Calculated properties

VO2 [Pnma], (010) surface, 5.7 Å film by GGA-PBEsol => largest local magnetic moment (spin contribution) 1.034 μB
CaGa2Sb2 [R-3m], neutral Ca vacancy, 35-atom cell by r²SCAN => near-Fermi-level density of states (DOS, window half-width ≈ 0.4 eV) 0.148 states/eV per atom
CoCuNi [I4mm, No. 107] by GGA-PBE => near-Fermi-level density of states (DOS, window half-width ≈ 0.2 eV) 0.930 states/eV per atom, average band velocity magnitude at EF 3.082 10⁵ m/s, near-EF spin polarization -65.22 %, Hill shear modulus 78.50 GPa, Hill-averaged Young's modulus 204.8 GPa, C11 308.1 GPa
gamma-AlH3, (010) facet, 7.3 Å film by revPBE+D3(BJ) (remark: doubtful: the cells may differ in a second way, such as a distortion that only some of them made, so their differences needn't come from the stated change) => calculated electronic band gap 3.07 eV [observed: bulk AlH3 (R-3c): optical gap = 3.72 eV (powder, UV-vis diffuse reflectance absorption edge)]
GeSi7Sn2 [Imm2, No. 44], neutral Si vacancy (site 3 of 7), 30-atom cell, from the pure elements by GGA-PBEsol => ΔEf 1.40 eV
Co2Fe3Ti [Cmmm, No. 65], (100) facet, 6.0 Å film by AM05 (remark: doubtful) => magnetic moment 1.61 μ_B/atom
Sb2SeTe2, free-standing 2D crystal by GGA-PBE (remark: doubtful) => EA 4.24 eV
β-ClCs by GGA-PBE => unit-cell parameter a 7.068 Å, density 3.166 g/cm3, average nearest-neighbor distance 3.534 Å, average bond length from Cs to its 6 closest atoms 3.534 Å [observed: a = 7.1 Å (rock-salt, high-temperature phase, above 445 C), density = 3.23 g/cm³ (halite type, high-temperature phase)]
Pb2Rh [I4/mcm, No. 140], (101) facet, 8.8 Å film by GGA-PBEsol => average nearest-neighbor distance 2.767 Å, film thickness measured between the outermost atomic centers 7.204 Å, minimum atomic pair distance r_min 2.687 Å
Mg2STe [P3m1], (11-20) surface, 4.3 Å film by GGA-PBEsol => average nearest-neighbor distance 2.518 Å, film thickness measured between the outermost atomic centers 2.804 Å, minimum atomic pair distance r_min 2.340 Å
MgGeN2 [P3m1] by GGA-PBEsol => unit-cell parameter a 3.209 Å, cell parameter along the c axis 5.369 Å
CdCl2 [R-3m, No. 166], free-standing 2D crystal, 2 layers by PBEsol+D3 => cleaving energy 0.26 J m-2